Q: What does r2SCAN give for K4CdP2 in R-3m, #166 (remark: doubtful)?
A: The average high-frequency dielectric constant is 4.458 and the directionally averaged long-wavelength refractive index is 2.111.

Q: What does PBEsol give for a free-standing 2D crystal of LiSbSe2 (in-plane strain: +1%, biaxial)?
A: The frequency of the lowest Γ-point optical mode (negative values denote imaginary frequencies) is -58.56 cm^-1.

Task: estimate the PBEsol result for 51R-SiC.
Answer: calculated lowest direct bandgap 2.990 eV
In experiments on SiC (cubic, F-43m), the smallest direct gap is 6.0 eV (300 K).

Task: estimate the MACE-MPA-0 (machine-learned potential) result for ScCu2GaO4 in P2/m, #10.
Answer: heat of formation -1.96 eV per atom

Q: What does PBEsol give for PbSc2ZrO6 in R32?
A: The average volume per atom is 12.7 A^3/atom.

Q: What does PET-OMAD-S+D3(BJ) (machine-learned potential) give for MoSTe in P-3m1, #164 (-1.5% (0001) biaxial strain)?
A: The strain energy Es is 6.270 meV/atom and the mean biaxial stress (tension positive) is -3.517 GPa.

Task: estimate the r2SCAN result for W2GeSi3 in Cmmm.
Answer: heat of formation -0.18 eV per atom

Q: What does PBEsol give for RbSbO2 in C2/c?
A: The density ρ is 4.794 g/cm³, the nearest-neighbor distance averaged over all atoms is 2.190 Å, the a-axis lattice constant is 7.971 Å, the length of lattice vector b is 8.911 Å, the cell length c is 5.603 Å and the angle β between the conventional lattice vectors a and c is 123.6 °.

Q: What does PBEsol0 give for ε-FeSi?
A: The calculated lowest direct bandgap is 2.212 eV.
Experimentally, FeSi (P213) has a smallest direct gap of 0.07 eV (cubic FeSi (B20), single crystal, 7 K, spectroscopic ellipsometry).

Q: What does PBEsol give for α-Ga2O3 in R-3c, #167 (at 15 GPa)?
A: The average volume per atom is 9.2 A^3/atom.
As measured, Ga2O3 (C2/m) at ambient pressure has a volume of 10.44 Å³/atom (273 K, diffraction).

Q: What does PBEsol give for Ga3Al3As2Sb4 in Cm, #8 (-0.8% (100) biaxial strain)?
A: The effective mass of electrons is 0.12 m0.

Task: estimate the PET-OMAD-S+D3(BJ) (machine-learned potential) result for SnSe2 in P42/mnm (remark: without LO-TO splitting).
Answer: maximum zone-center phonon frequency (no LO-TO splitting) 214 cm^-1

Task: estimate the PBE+D3(BJ) result for ordered InSe0.5S0.5 in P6_3mc, #186 (at 1 GPa).
Answer: frequency of the lowest Γ-point optical mode (negative values denote imaginary frequencies) 24.05 cm^-1

Task: estimate the PBEsol+D3(BJ) result for K2PbSnI6 in P4/mmm, #123 (remark: doubtful: it includes the strain energy of another functional's geometry).
Answer: heat of formation -1.24 eV per atom

Task: estimate the PET-OMat-S (machine-learned potential) result for Cr3Pt in P6_3/mmc, #194.
Answer: ΔE (vs. Pm-3n phase) -8.200 meV/atom

Task: estimate the PET-OMat-S (machine-learned potential) result for TiVO4 in Cmmm, #65.
Answer: average volume per atom 10.5 A^3/atom